Crystal, Symmetry, Case, measured, Method, Remark, top zone-centre optical mode [1/cm]
CaWO4, I41/a, +3% uniaxial strain along [001], unstrained CaWO4 (I41/a): highest zone-centre phonon = 910 cm⁻¹ (spontaneous Raman), r2SCAN, without LO-TO splitting, 924
VCuN2, R-3m, -, -, PBEsol, without LO-TO splitting, 589
Pt2V, I4/mmm, -, -, r2SCAN, without LO-TO splitting, 191
Ti5WN3, P3m1, -, -, PBEsol, without LO-TO splitting, 644
CdCu2GeS2Te2, Fmm2, -, -, PBEsol, without LO-TO splitting, 306
Ga3In2As4Sb, Imm2, -, -, PBEsol, without LO-TO splitting, 250
Cr3PtN, Pm-3m, -, -, HSE06, not the ground state; doubtful; without LO-TO splitting, 722
NaBTiO4, I-4, -, -, MACE-MPA-0 (machine-learned potential), without LO-TO splitting, 877
CoC2N2SeS, Cm, -, -, rVV10, doubtful; without LO-TO splitting, 2111
SbSeO, I4/mmm, -, -, MACE-MPA-0 (machine-learned potential), without LO-TO splitting, 340
PtV, P4/mmm, +4.5% biaxial strain in the (100) plane, -, vdW-DF2, without LO-TO splitting, 147
InPbSb, P63mc, -, -, PBEsol, without LO-TO splitting, 122
ordered Sn0.75Ge0.25S0.5Se1.5, P3m1, -, -, SevenNet-0+D3(BJ) (machine-learned potential), without LO-TO splitting, 277
Ga3Zn3Mo, R-3m, -, -, PBEsol, without LO-TO splitting, 283
ordered Al1.5Ga0.5SbBi, Fmm2, -3% uniaxial strain along [010], -, r2SCAN, without LO-TO splitting, 327
ordered Al1.5Ga0.5O3, Pc, -1% uniaxial strain along [010], -, PBEsol, without LO-TO splitting, 781
SnPbSc2O6, R3, +2% biaxial strain in the (0001) plane, -, PBEsol, without LO-TO splitting, 627
ZnAg2SiS4, I-4, +0.8% uniaxial strain along [110], -, PBEsol, without LO-TO splitting, 487
ordered Ta0.25Nb0.75Mo, Pmmm, -, -, PET-OMat-S (machine-learned potential), without LO-TO splitting, 247
4H-germanium, P63/mmc, -, "Ge (diamond, Fd-3m): highest zone-centre phonon = 300.7 cm⁻¹ (single crystal, 298 K, Raman scattering)", LDA, without LO-TO splitting, 289
Zr3Ru2NiGa3, P-62m, -, -, PBEsol, without LO-TO splitting, 235
Zn3SSe2, P3m1, -, -, PBEsol, without LO-TO splitting, 328
Sn3Pb3SeS5, Cm, "+1.5% biaxial strain in the (100) plane, other dimensions held", -, MACE-MPA-0 (machine-learned potential), without LO-TO splitting, 223
PtTiS3Se, P3m1, -, -, r2SCAN+D3(BJ), without LO-TO splitting, 381
CuCrTe4, P2/m, -, -, MACE-MPA-0 (machine-learned potential), without LO-TO splitting, 207
MgCdSSe, Pmm2, -, -, r2SCAN, without LO-TO splitting, 334
Mo2SSe2Te, R3m, "+2.4% biaxial strain in the (0001) plane, other dimensions held", -, r2SCAN+D3(BJ), without LO-TO splitting, 417
Hg3Se2Te, P3m1, on the lattice of Cd3Se2Te, -, r2SCAN, without LO-TO splitting, 176
InLa2CaS, P4/mmm, -, -, PBEsol, without LO-TO splitting, 402
Zn4Au, I4/mmm, -, -, HSE06, without LO-TO splitting, 184
AlAg2BS4, I-4, -1.5% biaxial strain in the (001) plane, -, PBEsol, without LO-TO splitting, 618
SnAg2MgTe4, I-4, -1.2% uniaxial strain along [100], -, HSE06, without LO-TO splitting, 246